DFT results

| Crystal | Symmetry | System | Functional | Remark | Magnetic moment per atom [Bohr magnetons per atom] | measured |
|---|---|---|---|---|---|---|
| MnSSe | P2/m | - | LDA | - | 0.9 | - |
| Re$_3$WS$_4$Se$_4$ | P-6m2, No. 187 | - | PBE+D3(BJ) | - | 0.0 | - |
| FePS3 | C2/m | - | LDA | - | 0.7 | - |
| intermetallic FeNi | Pm-3m, No. 221 | - | PBEsol | - | 1.7 | FeNi (alloy, Fm-3m): saturation moment per atom = 1.64 μB (magnetic induction) |
| bcc elemental iron(0 0 1) slab | - | t$_{film}$ = 5.6 Å | PBEsol | - | 2.7 | - |
| VSnS4 | C2/m | sheet, 2 layers | LDA | - | 0.1 | - |
| titanium niobium oxide TiNbO$_4$ | - | (100) film, ~10 Å thick ({110} of the parent tetragonal lattice), outermost O replaced by S | PBEsol | - | 0.1 | - |
| Cu3Au-type PtNi$_3$(1 1 1) slab | - | t$_{film}$ = 8.3 Å | LDA | - | 0.6 | - |
| PdCoNi$_5$AgIn$_4$ | Pmm2, No. 25 | - | LDA | - | 0.1 | - |
| Co2PtCu | Pmmm | - | PBEsol | - | 0.9 | - |
| chromium thiobromide (CrSBr) | Pmmn, No. 59 | - | SCAN | - | 1.0 | saturation moment per atom = 0.9167 μB (orthorhombic layered van der Waals, single crystal, in a saturating field, magnetization) |
| TiBrCl(1 0 0) slab | P4/nmm, No. 129 | t$_{film}$ = 11.5 Å | TPSS | - | 0.7 | - |
| titanium vanadium telluride TiVTe$_4$ | P2/m, No. 10 | sheet, 1-layer | LDA | - | 0.2 | - |
| MnFeTe2 | P-3m1 | (10-10) surface, 10.8 Å film | LDA | - | 1.3 | - |
| chromium niobium selenide CrNbSe$_4$ | Pmn2$_1$, No. 31 | - | WC | - | 0.4 | - |
| Co2Cu2Al | Imm2 | (110) surface, 4.1 Å film | r2SCAN | - | 0.7 | - |
| molybdenum iron boride MoFe$_2$B$_4$ | Immm, No. 71 | (0 0 1)-oriented surface, t$_{film}$ = 18.8 Å | optB86b-vdW | - | 0.3 | - |
| iron monoxide (FeO) | P4$_2$/mmc, No. 131 | (1 0 1)-oriented surface, t$_{film}$ = 4.8 Å | PBEsol | not the ground state | 1.5 | - |
| lanthanum copper nickel oxide La$_4$CuNiO$_8$ | Cmmm, No. 65 | - | r2SCAN | - | 0.1 | - |
| PdNi | C2/m | - | PBEsol | - | 0.5 | - |
| MnP | Pnma | (100) surface, 5.1 Å film | PBE | - | 1.2 | - |
| intermetallic PtMn | P4/mmm, No. 123 | - | PBEsol | - | 2.2 | - |
| chromium(III) oxide chloride (CrOCl) | Pmmn, No. 59 | sheet, 1-layer | rVV10 | - | 1.0 | - |
| B2 iron rhodium(1 1 0) slab | Pm-3m, No. 221 | t$_{film}$ = 10.6 Å | PBEsol | - | 2.1 | - |
| intermetallic Fe$_3$Ni | - | (111) film, ~8 Å thick | PBE | - | 2.1 | - |
| alpha-cobalt metal | - | - | AM05 | - | 1.6 | saturation moment per atom = 1.7 μB (hcp) |
| molybdenum nickel silicide MoNiSi | F-43m, No. 216 | (1 1 0)-oriented surface, t$_{film}$ = 9.9 Å | AM05 | - | 0.2 | - |
| intermetallic NiPt(1 0 0) slab | C2/m, No. 12 | t$_{film}$ = 17.4 Å | PBEsol | - | 0.6 | - |
| GdN | Fm-3m | - | HSE06+D3(BJ) | - | 3.5 | saturation moment per atom = 3.3 μB (0 K) |
| intermetallic AuCuFe$_2$Bi$_2$(0 0 1) slab | P-4m2, No. 115 | t$_{film}$ = 15.2 Å | PBEsol | - | 0.9 | - |
| VO2 | - | (100) film, about 9 Å thick, with Se for the outermost O | PBE | - | 0.4 | - |
| intermetallic Ni$_2$PtFe$_3$ | C2/m, No. 12 | - | PBEsol | - | 1.6 | - |